## Bi2HgAgAs2 (Pm)
PBEsol results
frequency of the lowest Γ-point optical mode (negative values denote imaginary frequencies): 40.38 cm-1

## Ba2Zn2SiPb (Amm2)
r2SCAN+rVV10 results
electronic density of states near the Fermi level (within about 0.4 eV): 0.338 states/eV per atom

## IrMo3Zr2 (R-3m)
optB88-vdW results
electronic density of states near the Fermi level (within about 0.2 eV): 0.800 states/eV per atom

## Zn2Ni2Co3FeN2 (Fmmm)
PET-OMat-S (machine-learned potential) results
volume per atom: 11 Å3/atom

## Hf4N (Pm-3m)
r2SCAN results
volume per atom: 18 Å3/atom

## Nb4N5 (I4/m), +1.6% biaxial strain in the (001) plane
PET-MAD-S 1.6 (machine-learned potential) results
remark: without LO-TO splitting
highest-frequency Γ mode without LO–TO splitting: 584 cm-1

## NdCsS2 (P63/mmc)
PBEsol results
unit-cell parameter a: 4.160 Å
lattice parameter c: 15.79 Å
mass density: 4.788 g/cc
nearest-neighbor distance averaged over all atoms: 2.972 Å
minimum first-shell distance around S: 2.810 Å
longest S–X distance (X = first-shell neighbor): 2.810 Å
measured: a = 4.205 Å

## Cd2Sn2AsSb3 (C2)
HSE06 results
volume per atom: 33 Å3/atom